TiNbGaAl [Pmmm] by vdW-DF-cx -> atomic volume 15.8 A^3/atom
triclinic ScAsS3Se [P1] by SevenNet-l3i5 (machine-learned potential) -> atomic volume 25.3 A^3/atom
Ti3Ru [Immm], +2% biaxial strain in the (001) plane by DFT (r2SCAN) -> atomic volume 16.1 A^3/atom
Ti10PbSi [C2/m] by DFT-PBEsol (remark: doubtful: it relaxed to a cell whose proportions differ from the given one's by over 8%) -> atomic volume 16.6 A^3/atom
tetragonal ScPtC2 [P4/nmm] by r2SCAN+rVV10 -> atomic volume 12.3 A^3/atom
hexagonal Ag6InSn [P-6m2] by DFT-PBEsol -> atomic volume 18.0 A^3/atom
NbO [Pm-3m] by WC -> atomic volume 12.3 A^3/atom [experiment: volume = 12.44 Å³/atom (diffraction)]
monoclinic InGa3S2Se4 [Cm] by DFT-PBEsol -> atomic volume 28.6 A^3/atom
tetragonal Mg3CdZr4Zn4 [I4mm] by SevenNet-l3i5 (machine-learned potential) (remark: doubtful: it relaxed to a cell whose proportions differ from the given one's by over 8%) -> atomic volume 20.0 A^3/atom
orthorhombic SiGe [Pmma], 2 GPa by GFN1-xTB (tight binding) -> atomic volume 22.6 A^3/atom
hexagonal BiOF [P63mc] by DFT (r2SCAN) -> atomic volume 14.1 A^3/atom [experiment: BiOF (P4/nmm): volume = 14.66 Å³/atom (diffraction)]
trigonal Y3AgZn2 [P-3m1] by r2SCAN+SOC -> atomic volume 23.1 A^3/atom
monoclinic KNaYScTe4 [P2/m] by DFT (r2SCAN) -> atomic volume 32.7 A^3/atom
rhombohedral Rb3K3TeS2Se3 [R3], +1.5% axial strain in the [1-100] direction by PET-OMat-S (machine-learned potential) -> atomic volume 38.6 A^3/atom
TiNb5Fe4Pd2 [I4/mmm] by DFT-PBEsol -> atomic volume 14.2 A^3/atom
trigonal La4Sb2S3 [P-3m1] by HSE06+D3(BJ) -> atomic volume 30.1 A^3/atom
TaTi3Co2 [Fmm2] by DFT (r2SCAN) -> atomic volume 14.8 A^3/atom
triclinic Sn2PbGe3Te6 [P1] by hybrid DFT (HSE06) -> atomic volume 30.8 A^3/atom
delafossite LaCuO2 [R-3m] by MACE-MPA-0 (machine-learned potential) -> atomic volume 18.4 A^3/atom [experiment: volume = 18.10 Å³/atom (diffraction)]
defect chalcopyrite CdGa2Te4 by DFT-PBEsol -> atomic volume 31.4 A^3/atom [experiment: volume = 31.32 Å³/atom (diffraction)]
orthorhombic V5Cu [Cmmm] by optB88-vdW -> atomic volume 13.2 A^3/atom
hexagonal SnPbSeTe [P63mc] by BEEF-vdW -> atomic volume 42.9 A^3/atom
monoclinic Bi2Se3 [P21/m], biaxially strained by -3% in the (100) plane by PET-MAD-S 1.6 (machine-learned potential) -> atomic volume 31.0 A^3/atom [experiment: unstrained Bi2Se3 (R-3m): volume = 28.38 Å³/atom (diffraction)]
Cd3SeTe2 [I-4m2] by DFT (LDA) -> atomic volume 30.6 A^3/atom
rhombohedral LiHF2 [R-3m] by SevenNet-l3i5 (machine-learned potential) -> atomic volume 8.9 A^3/atom
Ta5Pd2 [I4/mmm], +1.6% biaxial strain in the (001) plane by EAM (force field) -> atomic volume 17.7 A^3/atom
orthorhombic CaYCuSe3 [Cmcm] by DFT (r2SCAN) -> atomic volume 23.3 A^3/atom
tetragonal Tl2PBi [I-42d] by PET-OMAD-S (machine-learned potential) -> atomic volume 32.9 A^3/atom
1T-WS2 by GFN1-xTB (tight binding) -> atomic volume 16.2 A^3/atom [experiment: WS2 (R3m): volume = 17.74 Å³/atom (diffraction)]
triclinic Cu3AgIn2 [P1] by DFT (r2SCAN) -> atomic volume 16.0 A^3/atom
tetragonal GaAl4P5 [I-4m2] by DFT (r2SCAN) -> atomic volume 20.5 A^3/atom
Ag2Ru5 [I4/mmm] by DFT-PBEsol -> atomic volume 14.3 A^3/atom